1. TiFe2Si (space group Fm-3m), (110) surface, 9.9 Å film: BEEF-vdW computed band gap 0.0 eV; vs experiment: TiFe2Si (full Heusler L2_1, Fm-3m): band gap = 0.4 eV (film, 300 K, optical absorption)
2. wolframite-type FeVO4 (space group P2/c), (001) surface, 4.8 Å film: HISS (remark: not the ground state; doubtful: the result may have an error that comes from the set-up or the analysis) largest spin moment on one atom 3.998 μB
3. Zr3TaSi2 (space group Fmm2, #42), neutral Vac_Si, 36-atom supercell, referenced to the pure elements: r2SCAN+D3(BJ)-ATM formation energy 4.0 eV
4. Ti3Pt3Ge2Si (space group P-62m, #189): PET-OMat-S (machine-learned potential) elastic constant C44 78.12 GPa, highest zone-centre vibration of the computed cell 351.4 cm⁻¹, Poisson's ratio (Hill average) 0.352, longitudinal speed of sound in a polycrystal 4.806 km/s, transverse speed of sound in a polycrystal 2.298 km/s, elastic Debye temperature 308.1 K
5. magnesium molybdate (space group C2/c, #15): rVV10 (remark: doubtful) hole mass (harmonic mean over directions) 1.450 m_e
6. Y2NiAs2 (space group P6_3/mmc, #194): DFT (r2SCAN) volume 21 Å³ per atom
7. ordered AlP0.25As0.75 (space group Pmn2_1, #31), neutral P_Al (site 2 of 4), supercell size: 32 atoms: HSE12 computed widest gap near the Fermi level 0.774 eV, computed gap between filled and empty levels 0.450 eV
8. In3AsSSe2 (space group Pmn21), (100) surface, 6.2 Å film: HISS ionization energy 6.5 eV